DFT results

PBEsol, Reuss's bound at 300 K gives trigonal intermetallic BaPbSn [P3m1] a Reuss bulk modulus at 300 K by PBEsol of 32 GPa.

PBEsol, Reuss's bound at 300 K predicts that cubic Sc3InO (scandium indium oxide) [Pm-3m] has a Reuss bulk modulus at 300 K by PBEsol of 102 GPa.

PBEsol, Reuss's bound at 300 K gives tetragonal OsLaPO [P4/nmm] a Reuss bulk modulus at 300 K by PBEsol of 111 GPa.

PBEsol, Reuss's bound at 300 K predicts that B1 LaSe has a Reuss bulk modulus at 300 K by PBEsol of 74 GPa. When it is measured, the bulk modulus is 74 GPa (powder, synchrotron X-ray diffraction in a diamond anvil cell).

PBEsol, Reuss's bound at 300 K predicts that Ho2MgZrAs4 [P4/mmm] has a Reuss bulk modulus at 300 K by PBEsol of 85.1 GPa.

PBEsol, Reuss's bound at 300 K predicts that ZnSe (zinc selenide) has a Reuss bulk modulus at 300 K by PBEsol of 63.2 GPa. As measured, ZnSe (F-43m) has a bulk modulus of 62 GPa (zincblende, ultrasonic).

PBEsol, Reuss's bound at 300 K gives marcasite RuP2 a Reuss bulk modulus at 300 K by PBEsol of 199 GPa.

PBEsol, Reuss's bound at 300 K gives LiPdH [P4/mmm] a Reuss bulk modulus at 300 K by PBEsol of 69 GPa.